Simulation summary

When bulk HfV2Ga4 (I4/mmm) is measured, the band gap is 0 eV (a metal, no gap). With PBEsol+DMFT, we obtain for HfV2Ga4(101) (space group I4/mmm) (4.0-Å-thick slab) a theoretical VBM–CBM gap of 0.00 eV.
Calculations on RaCaScSbO6 (space group F-43m) with HSE06 yield a theoretical VBM–CBM gap of 5.39 eV.
Calculations on MgCd2Zn3S6 (space group P31m) with HSE06 yield a theoretical VBM–CBM gap of 2.94 eV.
Calculations on Hf2TaS4Se2 (space group C2/m) with HSE06+D3(BJ) yield a theoretical VBM–CBM gap of 0.00 eV.
With HISS, we obtain for the (101) surface of Ca3Al2O6 (space group I4/mmm) (7.2 Å film) a theoretical VBM–CBM gap of 5.06 eV.
As measured, bulk YGe (Cmcm) has a band gap of 0 eV (metallic, no gap). With HSE06, we obtain for the (110) surface of CrB-type YGe (space group Cmcm) (3.9 Å film) a theoretical VBM–CBM gap of 0.00 eV.
With MGGAC, we obtain for Hf4Fe(100) (space group I4/m) (11.5-Å-thick slab) a theoretical VBM–CBM gap of 0.00 eV.
With HSE06, we obtain for ordered RhNiAs0.5P0.5 (space group P4mm) a theoretical VBM–CBM gap of 0.00 eV.
With WC, we obtain for Ni5Cu6 (space group C2/m) a theoretical VBM–CBM gap of 0.00 eV.
With MS-B86bl, we obtain for the (110) surface of Cr3Pd2 (space group I4/mmm) (5.9 Å film) (remark: doubtful) a theoretical VBM–CBM gap of 0.00 eV.
With HSE06+D3(BJ), we obtain for NbW2S3Te3 (space group Cm) a theoretical VBM–CBM gap of 0.00 eV.
With PBEsol, we obtain for K2VCl3F(010) (space group Immm) (9.8-Å-thick slab) (remark: not the ground state) a theoretical VBM–CBM gap of 0.00 eV.
With PBEsol+DMFT, we obtain for HfZrIr2Ni2 (space group Pm) a theoretical VBM–CBM gap of 0.00 eV.
With HISS, we obtain for Ti2MoSb (space group P4/mmm) a theoretical VBM–CBM gap of 0.00 eV.
With LDA, we obtain for Pd5Ag3 (space group Fmmm) a theoretical VBM–CBM gap of 0.00 eV.
With LDA, we obtain for a film with its surfaces parallel to the (001) planes of La4GeSb (≈9-Å-thick layer with the outermost Sb substituted by Bi, indices in the ordered crystal's lattice basis) a theoretical VBM–CBM gap of 0.00 eV.
Calculations on TiCoSi4(11-20) (space group R-3m) (9.0-Å-thick slab) with optB86b-vdW yield a theoretical VBM–CBM gap of 0.00 eV.
With HSE03, we obtain for MgCd2SSe2(100) (space group Cmc21) (18.9-Å-thick slab) a theoretical VBM–CBM gap of 2.52 eV.
In experiments on Tb2O3 (Ia-3), the band gap is 3.8 eV (optical edge). With HSE06, we obtain for Tb2O3 (space group P-3m1) (remark: doubtful: the run may have ended in a false, metastable or unconverged electronic or spin state) a theoretical VBM–CBM gap of 0.00 eV.
Calculations on the (001) surface of VGa2Al8 (space group P-1) (6.9 Å film) with HSE06 yield a theoretical VBM–CBM gap of 0.00 eV.
With HISS, we obtain for the (110) surface of MnFe2PtNi2 (space group P4mm) (7.4 Å film) (remark: not the ground state) a theoretical VBM–CBM gap of 0.00 eV.
With HSE06, we obtain for MoCoNi2Si5(100) (space group Imm2) (7.6-Å-thick slab) a theoretical VBM–CBM gap of 0.00 eV.
With HSE06, we obtain for BaAg4As2 (space group P42/mnm) a theoretical VBM–CBM gap of 0.00 eV.
With HISS, we obtain for the (001) surface of Ba2CuP2O8 (space group C2/m) (19.8 Å film) (remark: not the ground state) a theoretical VBM–CBM gap of 4.68 eV.
Calculations on Sc4Rh2NiGa(10-10) (space group R-3m) (6.5-Å-thick slab) with HSE06 yield a theoretical VBM–CBM gap of 0.00 eV.
Calculations on the (110) surface of Ti4FePd3 (space group P4/mmm) (4.0 Å film) with LDA yield a theoretical VBM–CBM gap of 0.00 eV.
In experiments on TlBr (CsCl type, Pm-3m), the band gap is 2.68 eV (indirect). Calculations on TlBr (space group P63/mmc) with PBEsol yield a theoretical VBM–CBM gap of 1.79 eV.
As measured, bulk Al (phase not stated) has a band gap of 0 eV (a metal, no gap). With HISS, we obtain for Al(10-10) (space group R-3m) (10.7-Å-thick slab) a theoretical VBM–CBM gap of 0.00 eV.
Calculations on Ti2TaMn3 (space group P4/mmm) with r²SCAN yield a theoretical VBM–CBM gap of 0.00 eV.
Calculations on ordered Ag2Te0.5Se2.5(110) (space group I4/m) (6.2-Å-thick slab) with HSE06 yield a theoretical VBM–CBM gap of 0.00 eV.
Calculations on TiRuAgAl(100) (space group I-4m2) (7.5-Å-thick slab) with HSE06 yield a theoretical VBM–CBM gap of 0.00 eV.
With HISS, we obtain for the (001) surface of NiBiSe (space group P213) (12.3 Å film) a theoretical VBM–CBM gap of 0.00 eV.